{"compound": "MgGeN2", "space_group": "R3m", "system": "-0.5% uniaxial strain along [0001]", "method": "r²SCAN", "strain averaged over the two transverse directions [%]": 0.081}
{"compound": "Hf4AuC2P", "space_group": "P-6m2", "method": "PBEsol", "formation energy [eV per atom]": -0.96}
{"compound": "orthorhombic HgZn2Te3", "space_group": "Imm2", "method": "PBEsol", "transverse acoustic velocity v_T in polycrystalline form [km s⁻¹]": 1.750, "Debye characteristic temperature from elastic data [K]": 187.8}
{"compound": "rhombohedral Ti6VMoC4", "space_group": "R3m", "method": "PBEsol", "volume per atom [A^3/atom]": 12.4}
{"compound": "cubic Na2O", "space_group": "Fm-3m", "method": "PBEsol", "volume per atom [A^3/atom]": 14.1, "experimental value": "volume = 14.25 Å³/atom (diffraction)"}
{"compound": "rhombohedral Ga4AlPAs4", "space_group": "R3m", "system": "-2.25% biaxial strain in the (0001) plane", "method": "HSE06", "unit-cell parameter a [Å]": 3.899, "c [Å]": 49.34, "density ρ [g/cm³]": 4.882, "avg. NN distance r_NN [Å]": 2.402, "shortest Ga nearest-neighbour distance [Å]": 2.381, "maximum first-shell bond length around gallium [Å]": 2.456}
{"compound": "LaSrPdAg", "space_group": "Amm2", "method": "PBEsol", "N(E) within ~0.2 eV of E_F [states/eV per atom]": 0.787, "average v_F [10⁵ m/s]": 4.152, "shear modulus (VRH average) [GPa]": 18.37, "E_Hill [GPa]": 47.82, "isotropically averaged Drude plasma energy [eV]": 3.903, "(ρλ)_avg over directions [10⁻¹⁶ Ω m²]": 14.70}
{"compound": "cubic ZnTe", "system": "+4.5% shear strain between [110] and [001]", "method": "evGW0@r2SCAN", "theoretical smallest direct gap [eV]": 2.372, "experimental value": "unstrained ZnTe (zincblende, F-43m): band gap = 2.3 eV"}